First-principles data

Within CAM-B3LYP, Zn2HgS2Te (Cm, No. 8) is found to have a calculated smallest direct gap of 4.030 eV.
Li5BiO5 (C2/m) was studied in PBEsol+D3(BJ), where its calculated smallest direct gap equals 2.233 eV.
rock-salt yttrium nitride (Fm-3m, No. 225) (uniaxially strained by +1.5% along [001], zero transverse strain) was studied in GW (G0W0@HSE06), where its calculated smallest direct gap equals 1.644 eV. Experiment gives unstrained YN (Fm-3m) a smallest direct gap of 1.45 eV (powder, optical absorption edge).
Within HSE12s, KAg2AsO4 (I222, No. 23) is found to have a calculated smallest direct gap of 3.111 eV.
BaPbHf2O6 (Pmm2) was studied in DFT (r2SCAN), where its calculated smallest direct gap equals 4.261 eV.
Within TPSS, In2O3 (indium(III) oxide) (Pbcn, No. 60) ([001], [010] shear strain component = +2.4%) is found to have a calculated smallest direct gap of 1.030 eV. Experimentally, unstrained In2O3 (cubic bixbyite, Ia-3) has a band gap of 2.7 eV (single crystal, photoemission).
Within DFT-LDA, Sr2SeI2 (R-3m, No. 166) (keeping the Sr2TeI2 lattice) is found to have a calculated smallest direct gap of 3.265 eV.
Pb6Cd4Se4TeS5 (Pm, No. 6) was studied in hybrid DFT (HSE06), where its calculated smallest direct gap equals 1.040 eV.
Cu2ZnSiS4 (Pc) (-1.5% biaxial strain in the (001) plane) was studied in GW (G0W0@r2SCAN), where its calculated smallest direct gap equals 2.741 eV. In the lab, unstrained Cu2ZnSiS4 (wurtz-stannite, Pmn21) shows a smallest direct gap of 3.39 eV (single crystal, E perpendicular to c, extrapolated to 0 K, piezoreflectance).
Within hybrid DFT (HSE06), AgSi2As3 (Cc, No. 9) is found to have a calculated smallest direct gap of 0.561 eV.
Within M11, InAlPAs (P3m1, No. 156) (+3% [1-100] uniaxial strain) is found to have a calculated smallest direct gap of 5.588 eV.
C14H22Cl2Cu2N4O2 (P-1, No. 2) was studied in DD-RSH-CAM, where its calculated smallest direct gap equals 2.628 eV.
Hf3S5Se (Cm, No. 8) ([010], [100] shear strain component = +0.75%) was studied in HLE17, where its calculated smallest direct gap equals 1.446 eV. Experiment gives unstrained Hf3S5Se (alloy, P-3m1) a band gap of 1.73 eV (300 K, optical absorption edge).
Within DFT (r2SCAN), MgGa2O4 (magnesium gallate) (Pnma, No. 62) is found to have a calculated smallest direct gap of 3.874 eV.
Within BLYP, GeHfO3 (Pm-3m, No. 221) (at 3 GPa) is found to have a calculated smallest direct gap of 1.944 eV.
Within hybrid DFT (HSE06), Ag2ZnSiSe2Te2 (C2, No. 5) (+2% [100] uniaxial strain) is found to have a calculated smallest direct gap of 1.201 eV.
hexagonal lithium peroxide (P63/mmc, No. 194) was studied in DFT (PBEsol), where its calculated smallest direct gap equals 2.124 eV. When it is measured, the optical gap is 3.0 eV (powder, 295 K, UV/Vis diffuse reflectance).
Within hybrid DFT (HSE06), SrCa3Po4 (Pm-3m) is found to have a calculated smallest direct gap of 2.163 eV, a modulus of rigidity (Hill average) of 21.23 GPa, an E_Hill of 52.72 GPa, a c11 of 77.10 GPa, a c12 of 12.46 GPa and a c44 of 15.92 GPa.
SiCl3 (R-3, No. 148) was studied in r2SCAN+rVV10, where its calculated smallest direct gap equals 5.802 eV.
Within LDA (VWN), GeAs4STe6 (P-3m1, No. 164) is found to have a calculated smallest direct gap of 0.415 eV.
hexaiodobenzene (C6I6) (-2.25% biaxial strain in (001), no Poisson relaxation) was studied in DFT-LDA, where its calculated smallest direct gap equals 1.098 eV.
Within GW (G0W0@HSE06), C4H4Cl2 (P-1) (at 1.5 GPa) is found to have a calculated smallest direct gap of 5.362 eV.
Within DFT (PBEsol), Ca4Zr3O10 (I4/mmm, No. 139) is found to have a calculated smallest direct gap of 3.374 eV.
Within PBE0, BaAgBi (P63/mmc) (-1.5% biaxial strain in the (11-20) plane) (remark: doubtful: the k-points may have missed a band edge, or a crossing of bands) is found to have a calculated smallest direct gap of 0.505 eV.
SrCaW2O8 (I-4, No. 82) was studied in LC-ωPBE, where its calculated smallest direct gap equals 11.58 eV.
Within GW (G0W0@r2SCAN), GaBr2 (C2/m) is found to have a calculated smallest direct gap of 4.593 eV and a median energy of optical excitations of 9.155 eV.
Within DFT-LDA, SnGeSSe (Pm) (+1.5% shear strain between [100] and [001]) is found to have a calculated smallest direct gap of 0.291 eV.
cubic double perovskite strontium aluminum niobate was studied in hybrid DFT (HSE06), where its calculated smallest direct gap equals 4.610 eV, its modulus of rigidity (Hill average) equals 116.2 GPa, its E_Hill equals 288.5 GPa, its c11 equals 316.1 GPa, its c12 equals 120.5 GPa and its c44 equals 130.4 GPa.
Within DSH, HfZrGe2O8 (P-42m, No. 111) is found to have a calculated smallest direct gap of 3.586 eV and a median energy of optical excitations of 10.84 eV.
Within hybrid DFT (HSE06), Zn4Cd6SeSTe8 (P1) (+1% biaxial strain in the (001) plane) is found to have a calculated smallest direct gap of 1.635 eV.
Within N12-SX, Cs2MgCdP2 (P-4m2, No. 115) is found to have a calculated smallest direct gap of 1.596 eV.
Within HSE06+D3(BJ), C5H6N2O5 (P-1) (at 2 GPa) is found to have a calculated smallest direct gap of 3.722 eV and a direction-averaged hole mass mh (harmonic mean) of 1.905 mₑ.